Calculations on luzonite-type In$_{0.25}$Ga$_{0.75}$As (biaxial ε$_{∥}$ = +2.4%, (001) plane) with PBE+D3 yield a calculated E$_{g}$ of 0.0 eV. Experiment gives In0.25Ga0.75As (alloy, F-43m) a band gap of 1.18 eV (film, strained on GaAs, optical measurement).

Calculations on KCuO (I4/mmm) with PBEsol yield a calculated E$_{g}$ of 1.3 eV.

With PBEsol, we obtain for Heusler MnNi2Ge (Fm-3m) (-1.5% uniaxial strain along [001]) a calculated E$_{g}$ of 0.0 eV.

With PBE, we obtain for ordered Mg$_{0.5}$Cd$_{0.5}$Te (R3m) (biaxial ε$_{∥}$ = +1.5%, (0001) plane) a calculated E$_{g}$ of 1.3 eV.

With PBEsol, we obtain for InScYN$_{3}$ (P3m1) a calculated E$_{g}$ of 1.1 eV.

With LDA, we obtain for ordered In$_{0.5}$Al$_{0.25}$Ga$_{0.25}$P$_{0.75}$As$_{0.25}$ (Amm2) a calculated E$_{g}$ of 0.7 eV.

Calculations on ZrHf$_{2}$SiO$_{8}$ (I$\bar{4}$m2) (lattice parameters set to Hf$_{2}$TiSiO$_{8}$ values) with PBEsol yield a calculated E$_{g}$ of 4.5 eV.

With PBE, we obtain for VTaO$_{5}$ (Pmn2$_{1}$) (lattice parameters set to TaNbO$_{5}$ values) a calculated E$_{g}$ of 1.6 eV.

Calculations on a sheet of Bi2As2SeTe2S3 (on the lattice of Bi2Sb2SeTe2S3) with r2SCAN+rVV10 yield a calculated E$_{g}$ of 0.7 eV.

With HSE06, we obtain for 24R-SiC a calculated E$_{g}$ of 2.7 eV. Experiment gives it a band gap of 2.73 eV (24-layer polytype, optical).

With HSE06@PBE, we obtain for GeZrSi$_{2}$O$_{8}$ (Amm2) (P = 1.5 GPa) a calculated E$_{g}$ of 5.2 eV.

With HSE06@PBE, we obtain for Bi$_{2}$OTe$_{2}$ (P4/nmm) (lattice parameters set to Bi$_{2}$OSe$_{2}$ values) a calculated E$_{g}$ of 0.6 eV.

With PBE, we obtain for Ni$_{3}$Pd$_{3}$FeMn (P4mm) (biaxial ε$_{∥}$ = -1%, (001) plane) a calculated E$_{g}$ of 0.0 eV.

With HSE06@PBE, we obtain for GaSe (C2/m) a calculated E$_{g}$ of 1.4 eV. Experiment gives GaSe (P-6m2) a band gap of 2.0 eV (300 K).

With HSE06@PBE, we obtain for ordered Sn$_{0.25}$Si$_{0.75}$C (P3m1) a calculated E$_{g}$ of 1.9 eV.

Calculations on ordered LiTa$_{0.5}$Nb$_{0.5}$O$_{3}$ (R$\bar{3}$) (-3% [11$\bar{2}$0] uniaxial strain) with HSE06@PBE yield a calculated E$_{g}$ of 4.7 eV.